When CoPtFe₂ in Pmm2 is calculated with PET-OMat-S (machine-learned potential), the bulk modulus K is 138 GPa.
When MoRuS₅ in I4mm is calculated with PET-OMat-S (machine-learned potential), the atomic volume is 30.9 Å³/atom.
We ran TPSS on a sheet of GeSb2Se2Te2 (+1.5% biaxial strain in its plane) (remark: doubtful) and found that its electron affinity χ is 5.45 eV.
When zinc-blende copper monobromide (+1% biaxial strain in the (001) plane) is calculated with DFT-PBEsol, the strain energy is 0.444 meV per atom and the mean in-plane stress (negative in compression) is 0.348 GPa.
We ran Stillinger-Weber (force field) on a sheet of WSeTe (+4.8% biaxial strain in its plane) and found that its lowest q = 0 optical phonon frequency ν_opt (minus sign if imaginary) is 129.7 cm-1.
We ran HSE03 on YTaCl8 in P2 and found that its calculated E_gap is 2.85 eV.
We ran DFT-HSE06 on PbYPI₂ in P6̄m2 (at 6 GPa) and found that its calculated E_gap is 0.42 eV.
We ran PET-OMat-S (machine-learned potential) on CrCuBa₂F₈ in Fmmm (-0.75% biaxial strain in the (100) plane) and found that its strain energy is 0.586 meV per atom and its mean in-plane stress (negative in compression) is -0.707 GPa.
We ran DFT-PBE on CoRuMoTi₃ in P4mm (-1% biaxial strain in the (001) plane) and found that its net magnetic moment μ is 0.05 Bohr magnetons per atom.
When ScGa₄InN₆ in P3m1 is calculated with MACE-MPA-0 (machine-learned potential), the isotropic shear modulus μ (Hill approximation) is 56.62 GPa, the Young's modulus (Voigt–Reuss–Hill average) is 147.9 GPa, the elastic constant C11 is 227.6 GPa, the elastic constant C12 is 78.06 GPa, the elastic constant C13 is 67.50 GPa and the elastic constant C33 is 261.7 GPa.
We ran DFT-PBE on Zn3SiTe in Pmmm and found that its electronic DOS in a window of about ±0.2 eV centered on the Fermi energy is 0.289 states/eV per atom.
When defect chalcopyrite mercury gallium sulfide is calculated with HSE06@PBE, the calculated E_gap is 2.49 eV. In experiments on HgGa2S4 (I-4), the band gap is 2.79 eV (thiogallate, 300 K, indirect, optical).
When Ni₂AuPtSi₂ in P3m1 is calculated with PET-OMat-S (machine-learned potential), the atomic volume is 14.2 Å³/atom.
We ran DFT-PBEsol on ordered GaP₀.₈As₀.₂ in R3m (+0.8% uniaxial strain along [1-100]) and found that its hole effective mass (harmonic mean over directions) is 0.191 m₀, its strain energy is 0.541 meV per atom and its uniaxial tensile stress (negative in compression) is 1.054 GPa.
When an ultrathin sheet of TiSTe (-2% biaxial strain in its plane) is calculated with DFT-PBE (remark: doubtful), the workfunction is 5.12 eV.
When SnGe in F-43m is calculated with PET-MAD-S 1.6 (machine-learned potential), the formation energy from the elements is 0.02 eV per atom.
When ZrHfCo₄Si₄ in C2/m (-2.4% biaxial strain in the (001) plane, other dimensions held) is calculated with PET-OMat-S (machine-learned potential), the strain energy is 21.67 meV per atom and the mean in-plane stress (negative in compression) is -11.42 GPa.
When MgTiO3 in P4mm is calculated with SCAN, the atomic volume is 12.3 Å³/atom. As measured, MgTiO3 (R-3) has a volume of 10.26 Å³/atom (diffraction).
We ran DFT-PBEsol on cobalt monoarsenide in P6₃mc and found that its energy difference ΔE with respect to the Pnma phase is 390.6 meV per atom, its Poisson's ratio (Hill) is 0.373, its vL (polycrystal) is 4.719 km/s, its speed of sound (shear waves, polycrystal) is 2.124 km/s and its elastic Debye temperature θD is 294.2 K. Measurements on CoAs (orthorhombic MnP-type, Pnma) find a Debye temperature of 397 K (single crystal, calorimetric, heat capacity).
When α-caesium chloride in Pm3̄m is calculated with DFT (LDA), the relative permittivity εr (electronic contribution, averaged over directions) is 3.170, the zero-frequency electronic refractive index (directional average) is 1.780 and the double refraction (ne − no) is 0.000. In experiments on it, the electronic permittivity is 2.6 and the refractive index is 1.639 (powder, at 589 nm, grain immersion in white light).
When Ni₂Co₄FeMn in P3m1 (-1% biaxial strain in the (0001) plane) is calculated with DFT-PBEsol, the lattice strain Δd/d0 of the (0001) planes is 0.557 %.
We ran PBE+D3(BJ) on ordered Hf₀.₅Zr₀.₅S₂ in P3̄m1 (+4.5% biaxial strain in the (0001) plane) (remark: doubtful) and found that its low-frequency dielectric constant is 37.3.
We ran DFT (LDA) on Zr2Br3Cl5 in P1 (+1% biaxial strain in the (001) plane) and found that its strain energy is 0.548 meV per atom and its mean in-plane stress (negative in compression) is 0.308 GPa.
When SnCuO2 in P4mm is calculated with revPBE+D3 (remark: doubtful: it includes the strain energy of another functional's geometry), the formation energy from the elements is -0.70 eV per atom.